| Formula | Symmetry | Theory | Remark | Highest zone-center phonon [cm⁻¹] | experiment |
|---|---|---|---|---|---|
| RuCoSi2 | P4/mmm, tetragonal | PET-OMat-S (machine-learned potential) | without LO-TO splitting | 454 | - |
| wurtzite AgI | - | PBEsol | without LO-TO splitting | 124 | AgI (P63mc): highest zone-centre phonon = 112 cm⁻¹ (nanostructure, Raman scattering) |
| W2Mo | P-3m1, trigonal | PBEsol | without LO-TO splitting | 231 | - |
| AuCu3-type LaBi3 | - | PET-OMAD-S (machine-learned potential) | without LO-TO splitting | 98 | - |
| HfPtSi | F-43m, cubic | vdW-DF-C09 | without LO-TO splitting | 273 | - |
| rock salt SrO | Fm-3m, cubic | PBE | without LO-TO splitting | 191 | highest zone-centre phonon = 227 cm⁻¹ (infrared dielectric response) |
| B2 YAu | - | optB88-vdW | without LO-TO splitting | 101 | - |
| VWCN | P3m1 | r2SCAN | without LO-TO splitting | 726 | - |